DFT results

compound & symmetry & case & functional & remark & result & experiment \\
\hline
PbGe$_3$SSe$_2$Te & - & 2D form & SevenNet-l3i5 (machine-learned potential) & - & mixing energy relative to isostructural Pb$_4$SSe$_2$Te and Ge$_4$SSe$_2$Te sheets 28.64 meV atom⁻¹ & - \\
rock salt SnTe & Fm$\bar{3}$m & Pb substituting for Sn, substituted fraction x = 1/16 & HSE06 hybrid DFT & - & calculated widest gap in the density of states around E$_F$ 0.265 eV; calculated energy of the lowest unoccupied state relative to the highest occupied state 0.265 eV & undoped SnTe (NaCl type, Fm-3m): band gap 0.18 eV (at L) \\
alpha-AgGaO$_2$ & R$\bar{3}$m & (10$\bar{1}$0) facet, 4.3 Å slab & r2SCAN meta-GGA & - & calculated band gap 0.00 eV & bulk AgGaO2 (3-layer polytype, R-3m): band gap 2.5 eV (powder, diffuse reflectance) \\
CoCu$_4$ & - & (100)-oriented film, ~7 Å thick ({211} of the parent cubic lattice) & DFT (PBEsol) & - & magnetization M 0.31 Bohr magnetons per atom & - \\
Mo$_3$S$_5$Se & Cm & - & PET-OMAD-S+D3(BJ) (machine-learned potential) & - & frequency of the lowest Γ-point optical mode (negative values denote imaginary frequencies) 124.5 cm-1 & - \\
InGaSe$_2$ & Pm & - & PBE+D3(BJ) & - & lattice parameter a 6.760 angstrom; b lattice parameter 3.896 angstrom; cell parameter along the c axis 16.36 angstrom; mass density 5.279 g/cm3; ⟨d$_{NN}$⟩ 2.551 angstrom; lattice parameter β (conventional cell) 90.00 degrees & - \\
MoTeSe & C2/m & sheet, 1 layer & DFT-LDA & - & formation energy from the elements -0.39 eV atom⁻¹ & - \\
AgGaSeTe & Cc & (010) facet, 8.6 Å slab & HSE06@PBE & - & calculated E$_g$ (direct) 2.084 eV & - \\
RbLiO & P6$_3$/mmc & (11$\bar{2}$0) facet, 6.8 Å slab & HSE06@PBE & - & valence band maximum below the vacuum level 3.16 eV & - \\
AgCrTe$_2$ & R3m & neutral Te-on-Cr antisite defect, 28-site supercell, all Δμ = 0 relative to the elemental phases & r2SCAN meta-GGA & doubtful: it includes the strain energy of another functional's geometry & E$_{form}$ 2.18 eV & - \\
MoIr & R$\bar{3}$m & neutral interstitial C atom, supercell size: 32 atoms, chemical potential limit: Ir-rich & DFT (PBEsol) & - & E$_{form}$ 0.76 eV & - \\
HfTi$_3$Si$_3$Ge & Pm & - & r2SCAN meta-GGA & - & density of electronic states g(E) within roughly 0.4 eV on either side of the Fermi level 0.359 states/eV per atom & - \\
Nb3Co3Ge2Si & P-62m & - & revPBE & doubtful: it includes the strain energy of another functional's geometry & formation energy from the elements -0.43 eV atom⁻¹ & - \\
Ga$_2$TeSe & P3m1 & 2D form, 2 layers thick & HSE06@PBE & - & calculated band gap 1.61 eV & GaTe0.5Se0.5 (alloy, monoclinic, C2/m): band gap 1.8 eV (nanostructure, photoluminescence) \\
AlAs & - & (110) facet, 10.1 Å slab & PBE0@PBE & - & valence band maximum below the vacuum level 6.10 eV & AlAs (F-43m): ionisation energy 6 eV \\
IrPt7 & Cmmm & neutral Ir vacancy, 32-atom cell & DFT (PBEsol) & - & average outward breathing displacement of the defect's nearest neighbours -0.034 angstrom; largest displacement magnitude among host-lattice atoms 0.056 angstrom & - \\
layered hexagonal AlN & - & O substituting for N, substituted fraction x = 1/24 & r2SCAN meta-GGA & - & ΔE$_{sub}$ 0.78 eV & - \\
TaC & I4/mmm & neutral C vacancy, -1.6% biaxial strain in the (001) plane, 32-atom supercell & DFT (PBE) & - & density of electronic states g(E) within roughly 0.4 eV on either side of the Fermi level 0.318 states/eV per atom & - \\
MoReS$_4$ & Cm & - & r2SCAN+rVV10 & - & calculated band gap 0.00 eV & - \\
hexagonal WO3 & P6/mmm & (11-20) surface, 12.3 Å film & DFT (PBE) & - & valence band maximum below the vacuum level 6.97 eV & - \\
CsI & Fm-3m & (110) surface, 5.4 Å film & SCAN & - & electron affinity χ 1.12 eV & CsI (Pm-3m): electron affinity 0.1 eV \\
Hf2TiN3 & I4/mmm & (110) surface, 8.9 Å film & PET-MAD-S 1.6 (machine-learned potential) & - & γ$_{surf}$ 1.42 J m⁻² & - \\
NbSiC$_2$ & R3m & (11$\bar{2}$0) facet, 9.6 Å slab & optB88-vdW & doubtful: it includes the strain energy of another functional's geometry & γ$_{surf}$ 1.89 J m⁻² & - \\
CaCo$_2$As$_2$ & I4/mmm & (101) facet, 3.7 Å slab & DFT (PBEsol) & - & magnetization M 0.00 Bohr magnetons per atom & - \\
CuIn$_2$S$_4$ & I4$_1$/amd & Ge substituting for In, substituted fraction x = 1/8 & DFT (PBEsol) & - & ΔE$_{sub}$ 0.25 eV & - \\
Pt$_2$Si & P$\bar{6}$2m & - & DFT-LDA & - & density of electronic states g(E) within roughly 0.2 eV on either side of the Fermi level 0.203 states/eV per atom & - \\
L12 Ag$_3$In & - & Pb substituting for Ag, substituted fraction x = 1/24 & DFT (PBEsol) & doubtful & ΔE$_{sub}$ 0.74 eV & - \\
YSc$_2$N$_3$ & P$\bar{3}$m1 & neutral N vacancy (next to 6 Sc), 24-site supercell, all Δμ = 0 relative to the elemental phases & DFT (PBEsol) & - & E$_{form}$ 3.55 eV & - \\
alpha-Bi$_2$Pd & C2/m & (010) facet, 6.4 Å slab & r2SCAN meta-GGA & - & calculated band gap 0.00 eV & bulk Bi2Pd (α, C2/m): band gap 0 eV (a metal, no gap) \\
Pt$_3$SSe$_5$ & Cm & 2D form, layer count 1 & PBE+D3(BJ) & doubtful & valence band maximum below the vacuum level 5.61 eV & - \\
AlSb & - & (110) facet, 17.6 Å slab & DFT (PBE) & - & γ$_{surf}$ 0.55 J m⁻² & - \\
MgGeN$_2$ & P3m1 & Ga substituting for Ge, (0001) biaxial strain ε$_∥$ = -0.5% (ordered-cell indexing), 1 of 9 sublattice sites & DFT (PBE) & - & lattice parameter a 3.228 angstrom; cell parameter along the c axis 5.436 angstrom; mean distance between the dopant and the closest atom 1.867 angstrom; per-atom volume change ΔV/V$_0$ 0.276 % & - \\